[DFT-PBE] B20-type RhGe (001), 9.7-Å-thick slab: electronic DOS in a window of about ±0.2 eV centered on the Fermi energy = 0.541 states/eV per atom
[rev-vdW-DF2] NaCl-type LaSb (001), 9.8-Å-thick slab (remark: doubtful): electronic DOS in a window of about ±0.2 eV centered on the Fermi energy = 0.117 states/eV per atom
[DFT-PBE] Na2Li4InSb (10-10) (#166), 6.9-Å-thick slab: electronic DOS in a window of about ±0.2 eV centered on the Fermi energy = 0.393 states/eV per atom
[DFT-PBEsol] TaMo3N4, (10-10)-oriented slab, ca. 7 Å thick, outermost nitrogen exchanged for carbon: electronic DOS in a window of about ±0.2 eV centered on the Fermi energy = 0.518 states/eV per atom
[revPBE] CaCd3 (Pm-3m), (111) surface, 13.2 Å film (remark: doubtful): electronic DOS in a window of about ±0.2 eV centered on the Fermi energy = 0.530 states/eV per atom
[DFT (LDA)] Au3AgIn (P3m1): electronic DOS in a window of about ±0.2 eV centered on the Fermi energy = 0.326 states/eV per atom
[DFT-PBE] Cd (Fm-3m), (111) surface, 17.7 Å film: electronic DOS in a window of about ±0.2 eV centered on the Fermi energy = 0.330 states/eV per atom
[DFT-PBEsol] Mn2Sb (#129) (remark: not the ground state): electronic DOS in a window of about ±0.2 eV centered on the Fermi energy = 0.869 states/eV per atom, spin polarization around the Fermi energy = -29.60 %, largest on-site spin moment = 3.023 μ_B [lab value: ordered moment = 2.1 μB (Cu2Sb type, for Mn, Mn1 site, antiparallel to Mn2)]
[DFT-PBE] NiPt (#166): electronic DOS in a window of about ±0.2 eV centered on the Fermi energy = 1.421 states/eV per atom, average Fermi velocity = 3.413 10⁵ m/s, spin polarization around the Fermi energy = -63.82 %, largest on-site spin moment = 0.792 μ_B [lab value: Ni0.5Pt0.5 (alloy, Fm-3m): ordered moment = 0.28 μB (for Ni, magnetic diffuse neutron scattering)]
[WC] TiH2, (101) film, about 8 Å thick, with Cl for the outermost H: electronic DOS in a window of about ±0.2 eV centered on the Fermi energy = 0.423 states/eV per atom
[revPBE] Mo (110) (#229), 8.9-Å-thick slab: electronic DOS in a window of about ±0.2 eV centered on the Fermi energy = 0.968 states/eV per atom
[rSCAN] dhcp Al: electronic DOS in a window of about ±0.2 eV centered on the Fermi energy = 0.371 states/eV per atom, average Fermi velocity = 13.52 10⁵ m/s